DFT results

r²SCAN+D4 run on Ta₂Nb₂C₃S₂ [P3̄m1] finished: cell volume per atom = 14 Å³/atom
DFT-r2SCAN run on BSO₄F [P3] finished: cell volume per atom = 12 Å³/atom
DFT-r2SCAN run on potassium hydride KH [Cmcm] finished: cell volume per atom = 21 Å³/atom; vs measured: KH (Fm-3m): volume = 23.15 Å³/atom (diffraction)
DFT-r2SCAN run on Se₅S [P2/c] finished: cell volume per atom = 30 Å³/atom
HSE06+D3 run on XeF₂ [P6₃/mmc] finished: cell volume per atom = 26 Å³/atom
DFT-r2SCAN run on Sc3GeO [Pm-3m] finished: cell volume per atom = 16 Å³/atom
DFT-r2SCAN run on In8Pb2Bi [C2/m] finished: cell volume per atom = 28 Å³/atom
r²SCAN+rVV10 run on K₂SnSbCl [P3m1] finished: cell volume per atom = 34 Å³/atom
rev-vdW-DF2 run on Tl2MgSe2 [R-3m] finished: cell volume per atom = 28 Å³/atom
DFT-r2SCAN run on titanium copper oxide Ti₃Cu₃O [Fd3̄m] finished: cell volume per atom = 12 Å³/atom; vs measured: volume = 12.68 Å³/atom (diffraction)
DFT-r2SCAN run on Li₂SiO₃ [C2/m] finished: cell volume per atom = 7 Å³/atom; vs measured: Li2SiO3 (Cmc21): volume = 9.83 Å³/atom (298 K, diffraction)
DFT-r2SCAN run on Ba3Al2HfO8 [P-3m1] finished: cell volume per atom = 15 Å³/atom
DFT-PBEsol run on Nb6AlSn [Pm-3] finished: cell volume per atom = 18 Å³/atom
DFT-r2SCAN run on magnesium zinc tin antimonide Mg₅ZnSn₆Sb₁₂ [P1] finished: cell volume per atom = 34 Å³/atom
r²SCAN+rVV10 run on CsDySb₂Te₅ [Pnma] finished: cell volume per atom = 37 Å³/atom
DFT-r2SCAN run on CdHfS3 [R-3] finished: cell volume per atom = 22 Å³/atom